Within PBE+U, NaTlCr₄O₈ [Pmmn, orthorhombic] is found to have an E_form of -2.06 eV atom⁻¹.

W₃ReS₄Se₄ [P3m1, trigonal] was studied in DFT-LDA (remark: doubtful: it includes the strain energy of another functional's geometry), where its E_form equals -0.67 eV atom⁻¹.

Within DFT (PBEsol), ordered Sn₀.₅Ge₀.₅N [Ima2, orthorhombic] (biaxial ε_∥ = +0.5%, (001) plane) is found to have a lattice parameter along the a axis of 5.660 Å, a unit cell dimension b of 7.736 Å, a lattice parameter c of 5.087 Å, a calculated density of 6.541 g/cm^3, an average nearest-neighbor distance of 1.963 Å and a minimum first-shell distance around Sn of 2.252 Å.

BaGe [Cmcm, orthorhombic] (+2% uniaxial strain parallel to [001]) was studied in r2SCAN meta-GGA (remark: doubtful), where its average electron speed at the Fermi level equals 3.120 10⁵ m/s.

Within DFT (PBE), Hg₂ZnTe₃ [Imm2, orthorhombic] (+3% [010] uniaxial strain, lateral dimensions fixed) is found to have a calculated VBM–CBM gap of 0.00 eV.

Within r2SCAN meta-GGA, Li₄Ga₄SSe₇ [P3m1, trigonal] is found to have a calculated VBM–CBM gap of 0.00 eV.

AlH3 [R-3c] (at 3 GPa) was studied in WC, where its calculated lowest direct bandgap equals 2.696 eV. When AlH3 (R-3c) at ambient pressure is measured, the optical gap is 3.72 eV (powder, UV-vis diffuse reflectance absorption edge).

Within PBE+D3(BJ), NaLiClBr [R3m, rhombohedral] (remark: doubtful) is found to have a directionally averaged hole effective mass (harmonic mean) of 1.036 mₑ.

BiScO₃ [P3m1, trigonal] was studied in GW (G₀W₀@PBE), where its calculated lowest direct bandgap equals 1.897 eV.

Within DFT-LDA, MnCo₃ [Pm3̄m, cubic] (remark: doubtful) is found to have a mean density of states in a window of roughly ±0.2 eV centred on E_F of 1.287 states/eV per atom, an average electron speed at the Fermi level of 2.313 10⁵ m/s, a spin polarization near the Fermi level of 73.23 % and a largest local magnetic moment (spin contribution) of 2.700 μ_B. Experiment gives Co0.75Mn0.25 (alloy, Fm-3m) an ordered moment of 0.6 μB (for Co, average moment).

Within DFT (PBEsol), CdHgPBr [Pmm2, orthorhombic] (+1% uniaxial strain parallel to [010]) is found to have a largest Br–ligand distance in the first coordination shell of 3.074 Å and a mean transverse normal strain of -0.358 %.

Ag₅In [Pmm2, orthorhombic] was studied in DFT (PBE) (remark: doubtful: it includes the strain energy of another functional's geometry), where its E_form equals 0.02 eV atom⁻¹.